When AsO2 (C2/m) is calculated with HSE06+D3, the volume per atom is 12.9 Å³ per atom. In experiments on AsO2 (Pnma), the volume is 13.63 Å³/atom (diffraction).
We ran DFT (LDA) on AlBNP (C2/m) (pressurized to 15 GPa) and found that its volume per atom is 11.1 Å³ per atom.
When ilmenite-type SnCaO3 is calculated with SevenNet-0 (machine-learned potential), the volume per atom is 13.9 Å³ per atom. In the lab, it shows a volume of 13.29 Å³/atom (diffraction).
When TaSn2Pt2Se10 (P-3m1) (+0.8% uniaxial strain along [1-100]) is calculated with r²SCAN+D3(BJ), the volume per atom is 23.5 Å³ per atom.
We ran rVV10 on Mn2NbTe6 (C2/m) and found that its volume per atom is 26.6 Å³ per atom.
When β-TeO3 is calculated with SG4, the volume per atom is 11.7 Å³ per atom. In the lab, TeO3 (R-3c) shows a volume of 11.35 Å³/atom (diffraction).
We ran DFT (PBEsol) on Ti3Pt4 (I4/mmm) and found that its volume per atom is 15.5 Å³ per atom.
We ran HISS on CoLuGe3 (I4mm) and found that its volume per atom is 16.7 Å³ per atom.